Task: estimate the DFT-r2SCAN result for CdAlBiTe (R3m) (remark: without LO-TO splitting).
Answer: ω_max(Γ) 298 cm-1

Task: estimate the DFT-r2SCAN result for perovskite KTaO3 (+3.6% shear deformation between [001] and [110]) (remark: without LO-TO splitting).
Answer: ω_max(Γ) 547 cm-1
Experimentally, unstrained KTaO3 (Pm-3m) has a highest zone-centre phonon of 543 cm⁻¹ (powder, 300 K, infrared reflectivity).

Q: What does DFT-PBEsol give for hexagonal La2O3 (P-3m1) (+2.4% shear strain between [0001] and [11-20]) (remark: without LO-TO splitting)?
A: The ω_max(Γ) is 440 cm-1.
Experiment gives unstrained La2O3 (P-3m1) a highest zone-centre phonon of 408 cm⁻¹ (single crystal, Raman spectroscopy).

Q: What does DFT-r2SCAN give for Na3AuSe2 (R-3c) (remark: without LO-TO splitting)?
A: The ω_max(Γ) is 247 cm-1.

Q: What does DFT-HSE06 give for chalcopyrite CdGeP2 (I-42d) (remark: without LO-TO splitting)?
A: The ω_max(Γ) is 393 cm-1.

Q: What does DFT-PBEsol give for GaAlB2N4 (R3m) (+0.5% biaxial strain in the (0001) plane) (remark: without LO-TO splitting)?
A: The ω_max(Γ) is 1144 cm-1.

Q: What does DFT-PBEsol give for Rb2PdH6 (Fm-3m) (remark: without LO-TO splitting)?
A: The ω_max(Γ) is 1949 cm-1.

Task: estimate the DFT-PBEsol result for BaAuO4 (P-1) (remark: doubtful: it relaxed to a cell whose proportions differ from the given one's by over 8%; without LO-TO splitting).
Answer: ω_max(Γ) 1152 cm-1

Q: What does DFT-HSE06 give for chalcopyrite CdSiAs2 (+2% equibiaxial strain in (100), other strain components zero) (remark: without LO-TO splitting)?
A: The ω_max(Γ) is 377 cm-1.

Q: What does PET-OMat-S (machine-learned potential) give for In2GaP2Sb (Cm) (remark: without LO-TO splitting)?
A: The ω_max(Γ) is 327 cm-1.

Task: estimate the PET-MAD-S 1.6 (machine-learned potential) result for CsAgPo (P4/nmm) (+3% biaxial strain in the (001) plane) (remark: without LO-TO splitting).
Answer: ω_max(Γ) 82 cm-1

Q: What does rVV10 give for HfTaSnSe6 (P3m1) (remark: without LO-TO splitting)?
A: The ω_max(Γ) is 250 cm-1.

Q: What does DFT-HSE06 give for MoNi5 (Cmmm) (remark: without LO-TO splitting)?
A: The ω_max(Γ) is 275 cm-1.

Q: What does DFT-r2SCAN give for Ti2Co (I4/mmm) (remark: without LO-TO splitting)?
A: The ω_max(Γ) is 342 cm-1.

Q: What does DFT-HSE06 give for MgSc2Rh (P4mm) (pressurized to 6 GPa) (remark: without LO-TO splitting)?
A: The ω_max(Γ) is 327 cm-1.

Task: estimate the DFT-PBEsol result for Au2HgCl2Br2 (C2) (remark: without LO-TO splitting).
Answer: ω_max(Γ) 303 cm-1